When cubic lead zirconate [Pm$\bar{3}$m] is calculated with GGA-PBEsol, the lowest optical phonon at the zone centre (negative if imaginary) is -133.4 cm⁻¹ and the mean electronic relative permittivity is 6.954. In the lab, PbZrO3 (Pbam) shows an electronic permittivity of 4.8.
When HfMoNbN$_{3}$ [Imm2] (at 16 GPa) is calculated with GGA-PBEsol, the volume is 10.2 Å³ per atom.
We ran optB88-vdW on Pb$_{2}$Si$_{4}$C$_{3}$Ge$_{3}$ [P3m1] (at 1.5 GPa) and found that its calculated band gap is 0.00 eV.
When KCo4BiO7 [Cmc21] is calculated with PBE+U, the net moment is 0.01 μB per atom.
When manganese aluminum boride MAB phase is calculated with PET-OMat-S (machine-learned potential), the volume is 9.0 Å³ per atom. In experiments on it, the volume is 9.35 Å³/atom (diffraction).
When MoB$_{2}$ (molybdenum diboride) [P6$_{3}$/mmc] (at 8 GPa) is calculated with RPBE, the density of states within about 0.4 eV of the Fermi level is 0.276 states/eV per atom.
We ran rev-vdW-DF2 on ordered W0.5Mo0.5AsI [P-6m2, No. 187] and found that its density is 8.864 g/cm³, its mean distance to the nearest neighbour is 2.686 Å, its lattice constant a is 3.384 Å, its lattice constant c is 12.91 Å and its mean distance from the As site to its 3 nearest neighbours is 2.558 Å.
When SnGeSiTe$_{6}$ [Cc] is calculated with r²SCAN, the calculated band gap is 0.53 eV.